Computed values

At the PW91 level, tetragonal Ir-Ni-Ag-Al compound IrNi2AgAl4 [P4/mmm] shows a density of states within about 0.2 eV of the Fermi energy of 0.422 states/eV per atom.

According to DFT (LDA), Si3C2Ge [I-4m2] (-1.5% biaxial strain in the (001) plane) has a density of states within about 0.2 eV of the Fermi energy of 0.209 states/eV per atom and a mean in-plane stress σ∥ (positive = tensile) of -4.435 GPa.

According to DFT-r2SCAN, orthorhombic Ta-W compound Ta3W [Cmmm] has a density of states within about 0.2 eV of the Fermi energy of 1.020 states/eV per atom and a mean magnitude of the group velocity on the Fermi surface of 5.074 10⁵ m/s.

According to MS2, Pb4GeSn3 [P2] has a density of states within about 0.2 eV of the Fermi energy of 0.189 states/eV per atom.

At the DFT (LDA) level, tetragonal V8CN [P4/mmm] (at 6 GPa) shows a density of states within about 0.2 eV of the Fermi energy of 1.179 states/eV per atom.

According to DFT-r2SCAN, Ni4N [Pm-3m] has a density of states within about 0.2 eV of the Fermi energy of 1.284 states/eV per atom, a DOS spin polarization near EF of -66.54 % and a largest atomic spin magnetic moment of 0.763 μ_B.

At the WC level, 3R-silver nickelate [R-3m] (-2.4% uniaxial strain along [11-20]) shows a density of states within about 0.2 eV of the Fermi energy of 0.490 states/eV per atom, a mean magnitude of the group velocity on the Fermi surface of 2.469 10⁵ m/s, a DOS spin polarization near EF of 60.14 % and a largest atomic spin magnetic moment of 0.640 μ_B. When unstrained AgNiO2 (2H delafossite, charge-ordered tripled cell, P6322) is measured, the ordered moment is 1.552 μB (for Ni, 4 K, neutron powder diffraction).

At the DFT-PBEsol level, Ni4GeSi3 [Pm] (+3.6% shear strain between [001] and [100]) shows a density of states within about 0.2 eV of the Fermi energy of 0.277 states/eV per atom, a strain energy of 6.741 meV per atom and a stress in shear of 4.928 GPa.

At the rev-vdW-DF2 level, ZrSiC2 [P-6m2] shows a density of states within about 0.2 eV of the Fermi energy of 0.178 states/eV per atom, a G_VRH of 35.53 GPa, a Young's modulus (Voigt–Reuss–Hill average) of 98.41 GPa, a C11 of 249.3 GPa, a C12 of 232.1 GPa and a C13 of 55.77 GPa.

At the DFT-PBE level, WMoN2 [Imm2] (+2% uniaxial strain along [100], other dimensions held) shows a density of states within about 0.2 eV of the Fermi energy of 0.552 states/eV per atom, a mean magnitude of the group velocity on the Fermi surface of 5.562 10⁵ m/s, a strain energy of 7.482 meV per atom and a uniaxial stress (+ tensile, − compressive) of 11.59 GPa.

At the DFT (LDA) level, trigonal TaSi2C3 [P3m1] shows a density of states within about 0.2 eV of the Fermi energy of 0.343 states/eV per atom.

According to DFT-PBEsol, trigonal MoSiC2 [P3m1] (+0.8% biaxial strain in the (0001) plane) (remark: doubtful) has a density of states within about 0.2 eV of the Fermi energy of 0.292 states/eV per atom.

According to LDA (VWN), ZrTiCr2N4 [P2/m] has a density of states within about 0.2 eV of the Fermi energy of 0.314 states/eV per atom, a DOS spin polarization near EF of -40.52 % and a largest atomic spin magnetic moment of 2.014 μ_B.

According to DFT-PBE, monoclinic Pd2GeSi [P21/m] (+2.25% uniaxial strain along [010], other dimensions held) has a density of states within about 0.2 eV of the Fermi energy of 0.284 states/eV per atom.

At the DFT-PBEsol level, α-titanium [P63/mmc] shows a density of states within about 0.2 eV of the Fermi energy of 1.067 states/eV per atom, a mean magnitude of the group velocity on the Fermi surface of 2.748 10⁵ m/s, an unscreened plasma energy averaged over polarisation directions of 3.931 eV, an unscreened plasma energy in the basal plane of 3.903 eV, an unscreened plasma frequency along c of 3.985 eV and an orientationally averaged ρλ figure of merit of 11.40 10⁻¹⁶ Ω m². In the lab, it shows a plasma energy of 2.52 eV (Drude fit by eye to infrared optical constants).

According to PW91, monoclinic TaIr2NiSi4 (tantalum iridium nickel silicide) [Pm] has a density of states within about 0.2 eV of the Fermi energy of 0.428 states/eV per atom.